Q: What does PET-MAD-S 1.6 (machine-learned potential) give for the (001) surface of CoPdSi2 [P21] (13.8 Å film)?
A: The surface energy γ is 1.30 J m-2.

Task: estimate the HSE06@PBE result for a (11-20) slab of wurtzite aluminum antimonide (6.6 Å thin film).
Answer: calculated smallest valence-to-conduction band gap at the same k-point 1.491 eV
As measured, bulk AlSb (F-43m) has a smallest direct gap of 2.22 eV (300 K, optical).

Q: What does DFT-LDA give for a (110) slab of strontium telluride (approximately 9 Å thick)?
A: The VBM depth below vacuum is 4.23 eV.

Q: What does HSE06 hybrid DFT give for a (11-20) slab of CuPt-ordered InGaSb2 (9.1 Å thin film)?
A: The conduction band minimum below the vacuum level is 3.74 eV.

Task: estimate the HSE06@PBE result for a 2D slab of BiSbSe2Te [R-3m, no. 166] (1 ML).
Answer: VBM depth below vacuum 5.81 eV

Q: What does PBE+D3(BJ) give for NbCl4 [C2/m]?
A: The mean nearest-neighbour (NN) separation for chlorine is 2.396 Å.

Q: What does r2SCAN meta-GGA give for anti-CdI2-type silver oxide?
A: The volume per atom is 14.2 Å3/atom.
Experiment gives Ag2O (Pn-3m) a volume of 17.50 Å³/atom (diffraction).

Task: estimate the Vashishta (force field) result for a (110) slab of ZB indium phosphide (14.5 Å thin film).
Answer: surface energy γ 0.60 J m-2
Experiment gives it a surface energy of 0.86 J/m² (single crystal, (110) face, indentation bend fracture).

Task: estimate the DFT (PBE) result for a (010) slab of InGaN2 [Pmc2_1, no. 26] (5.9 Å thin film).
Answer: conduction band minimum below the vacuum level 4.28 eV

Task: estimate the r2SCAN meta-GGA result for a (10-10) slab of MgIn5 [P-62m, no. 189] (5.0 Å thin film) (remark: doubtful: it includes the strain energy of another functional's geometry).
Answer: surface energy γ 0.48 J m-2

Q: What does DFT (PBEsol) give for the (10-10) surface of CSi2 [P-3m1] (5.5 Å film)?
A: The E_vac − EF is 4.77 eV.

Q: What does r2SCAN meta-GGA give for In_Si in trimolybdenum silicide [Fm-3m, no. 225] (site fraction 1/8)?
A: The DOS near EF (about ±0.4 eV) is 0.714 states/eV per atom.

Task: estimate the DFT (PBEsol) result for V_Al^0 (site 1 of 3) in TiAl3O6 [R3, no. 146] (40-atom host supercell).
Answer: total spin magnetic moment of the cell 1 μB and highest spin magnetic moment among all atomic sites 0.199 μB

Task: estimate the PW91 result for a (100) slab of TlGaSeTe [P4/mbm, no. 127] (8.5 Å thin film).
Answer: VBM depth below vacuum 5.47 eV

Q: What does r²SCAN+rVV10 give for W4Te3SSe4 [Pm, no. 6]?
A: The harmonic mean of the directional hole effective masses is 1.023 m₀ and the mixing enthalpy with respect to Pm WSSe and Pm WTeSe is -2.212 meV per atom.

Task: estimate the DFT-LDA result for a (110) slab of NiCuAl2 [P4/mmm, no. 123] (4.1 Å thin film).
Answer: surface energy γ 1.62 J m-2

Task: estimate the revPBE+D3(BJ) result for Sn3GeO8 [C222, no. 21].
Answer: mixing enthalpy with respect to I41/amd SnO2 and I41/amd GeO2 30.29 meV per atom

Q: What does MACE-MPA-0 (machine-learned potential) give for the (110) surface of Cu [Fm-3m] (6.3 Å film)?
A: The surface energy γ is 1.51 J m-2.
In experiments on Cu (Fm-3m), the mean surface energy is 1.7 J/m² (approximate, solid-vapour).

Q: What does DFT (PBEsol) give for Sr3Sc2S6 [I4/mmm]?
A: The enthalpy of formation is -1.99 eV per atom.

Q: What does DFT (PBEsol) give for the (10-10) surface of Al5GaN6 [P31m] (9.4 Å film)?
A: The VBM depth below vacuum is 5.89 eV.

Q: What does r2SCAN meta-GGA give for a (100) slab of Al3PAs2 [I-4m2, no. 119] (7.9 Å thin film)?
A: The conduction band minimum below the vacuum level is 4.25 eV.

Q: What does revTPSS give for a (11-20) slab of InAlPSb [R3m, no. 160] (6.4 Å thin film)?
A: The conduction band minimum below the vacuum level is 4.69 eV.

Q: What does DFT (PBEsol) give for MgSn2Br6 [P-31m, no. 162]?
A: The electron band mass is 0.33 m₀.

Q: What does WC give for AuIn [P4/mmm, no. 123]?
A: The DOS near EF (about ±0.2 eV) is 0.278 states/eV per atom and the Fermi velocity averaged over the Fermi surface is 12.40 10⁵ m/s.